Hf<sub>2</sub>GeN in P6<sub>3</sub>/mmc by PET-OMat-S (machine-learned potential) -> elastic stiffness c44 113.7 GPa, Poisson's ratio (Voigt–Reuss–Hill average) 0.287, longitudinal wave velocity of the polycrystalline aggregate 4.769 km/s, aggregate shear-wave velocity V<sub>S</sub> 2.607 km/s, Θ<sub>D</sub> (elastic) 347.9 K
Zr<sub>4</sub>IrCu in Cmmm by HSE06 hybrid DFT -> Θ<sub>D</sub> (elastic) 327.6 K
Rb<sub>2</sub>TeCl<sub>4</sub>I<sub>2</sub> in I4/m by DFT (PBEsol) -> K<sub>0</sub> 9 GPa
MgGeAsP in I2<sub>1</sub>2<sub>1</sub>2<sub>1</sub> by r2SCAN meta-GGA -> volume 23 Å^3/atom
VCo in P2/m by r2SCAN meta-GGA -> mass density 7.980 g/cc, mean NN distance 2.406 Å, lattice parameter along the a axis 4.229 Å, cell length b 2.650 Å, lattice parameter c 6.149 Å, angle between the a and c axes of the conventional cell 95.54 °
Nb<sub>7</sub>Au in P4/mmm by r2SCAN meta-GGA -> lattice parameter along the a axis 6.521 Å, lattice parameter c 3.369 Å, mass density 9.821 g/cc, mean NN distance 2.834 Å
K<sub>2</sub>SeI<sub>4</sub> in I4/mmm, +1.12% shear, axes [001] and [110] by PET-MAD-S 1.6+D3(BJ) (machine-learned potential) -> elastic strain energy 0.064 meV/atom, shearing stress (τ) 0.052 GPa
InGaAl₄N₃P₃ in No. 8 by HSE06 hybrid DFT -> volume 16 Å^3/atom
ScMnPb in P63/mmc by HSE06 hybrid DFT -> density of electronic states g(E) within roughly 0.4 eV on either side of the Fermi level 0.620 states/eV per atom, spin polarization near E<sub>F</sub> -39.85 %, largest atomic spin magnetic moment 4.494 μB
VZn<sub>2</sub>Ga in P4/mmm by HSE06 hybrid DFT -> lowest zone-center optical phonon frequency (negative if imaginary) 156.7 cm⁻¹
CdPb<sub>2</sub>S<sub>3</sub> in Immm by HSE06 hybrid DFT (remark: doubtful) -> electron effective mass 0.21 m0
InGa<sub>2</sub>BAs<sub>4</sub> in Pmm2 by GW (G0W0 from HSE06) -> calculated energy band gap 1.0 eV
SrB<sub>2</sub>PtO<sub>6</sub> in R-3, P = 2 GPa by HSE06 hybrid DFT -> calculated min. direct gap 4.269 eV
Al<sub>4</sub>GeO<sub>8</sub> in C2/m, ε_[100] = -1%, uniaxial by TASK -> calculated min. direct gap 6.143 eV
VTi<sub>2</sub>SiC<sub>4</sub> in P3m1 by r2SCAN meta-GGA -> enthalpy of formation -0.2 eV/atom
PbCd3Se3S in Cm by r2SCAN meta-GGA -> volume 30 Å^3/atom
TaW<sub>2</sub>Ti in C2/m by HISS -> calculated energy band gap 0.0 eV
zinc-blende gallium nitride in F-43m by r2SCAN meta-GGA -> Tr(κ<sub>L</sub>)/3 at room temperature with zero isotopic mass variance 311.3 W/(m·K)
Hf<sub>2</sub>FeCu in Fm-3m by AM05 (remark: without LO-TO splitting) -> highest phonon wavenumber at q = 0 (without LO–TO splitting) 180 cm⁻¹
SnGeSeTe in P21/m, -1% uniaxial strain along [010] by DFT-LDA -> elastic strain energy 0.505 meV/atom, stress along the uniaxial loading direction (positive for tension) -0.615 GPa
sodium azide (NaN<sub>3</sub>) in I4/mcm by DFT (PBEsol) -> reciprocal of the direction-averaged inverse hole effective mass 1.494 m0, VRH shear modulus G 16.33 GPa, Young's modulus (Voigt–Reuss–Hill average) 41.87 GPa, elastic stiffness c11 62.42 GPa, elastic stiffness c12 46.47 GPa
silver aluminium selenide (AgAlSe<sub>2</sub>) in P4<sub>2</sub>/m by r2SCAN+D3(BJ) (remark: doubtful: it includes the strain energy of another functional's geometry) -> enthalpy of formation -0.6 eV/atom
Nb2Ru in P-3m1, at 8 GPa by HISS (remark: without LO-TO splitting) -> highest phonon wavenumber at q = 0 (without LO–TO splitting) 278 cm⁻¹
CaCu<sub>2</sub>SiSe<sub>2</sub>Te<sub>2</sub> in C2 by HSE06 hybrid DFT -> enthalpy of formation -0.7 eV/atom
TiCu2Co2 in I4/mmm by r2SCAN+rVV10 -> magnetization M 0.7 μB per atom
Cs<sub>2</sub>YbCl<sub>4</sub> in I4/mmm, +1.5% equibiaxial strain in (001), other strain components zero by DFT (PBEsol) -> lowest zone-center optical phonon frequency (negative if imaginary) 34.43 cm⁻¹
TaTiC in Pmmn by DFT (PBEsol) -> longitudinal wave velocity of the polycrystalline aggregate 5.534 km/s, aggregate shear-wave velocity V<sub>S</sub> 2.737 km/s, Θ<sub>D</sub> (elastic) 387.6 K
AgYSSe in R3m by HISS -> electron effective mass 0.81 m0
wurtzite BP in P63mc, +3% uniaxial strain along [11-20] by r2SCAN meta-GGA (remark: without LO-TO splitting) -> highest phonon wavenumber at q = 0 (without LO–TO splitting) 806 cm⁻¹ [observed: unstrained BP (zinc blende, F-43m): highest zone-centre phonon 794 cm⁻¹ (300 K, Raman scattering)]
K2ScSbTeS3 in Pm by SevenNet-0+D3(BJ) (machine-learned potential) -> enthalpy of formation -1.2 eV/atom
Ca2Zn2GeSn in P-6m2, on the lattice of Sr2Zn2GeSn by r2SCAN meta-GGA -> density of electronic states g(E) within roughly 0.2 eV on either side of the Fermi level 0.272 states/eV per atom
Au<sub>2</sub>AlBSe<sub>4</sub> in I-4 by AK13 (remark: doubtful) -> reciprocal of the direction-averaged inverse hole effective mass 0.588 m0